DFT results

1. lithium zinc nitride (space group F-43m): DFT (LDA) lattice parameter a 4.784 Å; vs experimental value: a = 4.877 Å (C1_b, ordered)
2. NaLiHSiB3O8 (space group P21/c): revPBE lattice parameter a 6.933 Å, cell parameter along the b axis 14.178 Å, cell length c 7.919 Å, β 124.52 °
3. CsSbS2 (space group P21/c): DFT (PBEsol) lattice parameter a 7.476 Å, cell parameter along the b axis 9.719 Å, cell length c 7.124 Å, β 102.70 °; vs experimental value: a = 7.715, c = 7.059 Å (structure determination, on the paper's own axes)
4. calcite (calcium carbonate): rev-vdW-DF2 lattice parameter a 5.017 Å, cell length c 16.894 Å; vs experimental value: a = 4.989, c = 17.062 Å (calcite, 299 K, X-ray powder diffraction)
5. CsOs2O6 (space group Fd-3m): DFT (r2SCAN) lattice parameter a 10.162 Å; vs experimental value: a = 10.149 Å (β-pyrochlore)
6. Ba3InS4Cl (space group I4/mcm): HSEsol lattice parameter a 8.278 Å, cell length c 14.311 Å; vs experimental value: a = 8.361, c = 14.381 Å (296 K, diffraction)
7. cubic titanium(IV) bromide: DFT (LDA) lattice parameter a 10.712 Å; vs experimental value: a = 11.27 Å (D1_1 (SnI4 type), diffraction)
8. pyrite-type nickel diselenide (space group Pa-3): PBE+D3 (remark: D3 may have made this false) lattice parameter a 5.854 Å; vs experimental value: a = 5.96 Å (powder)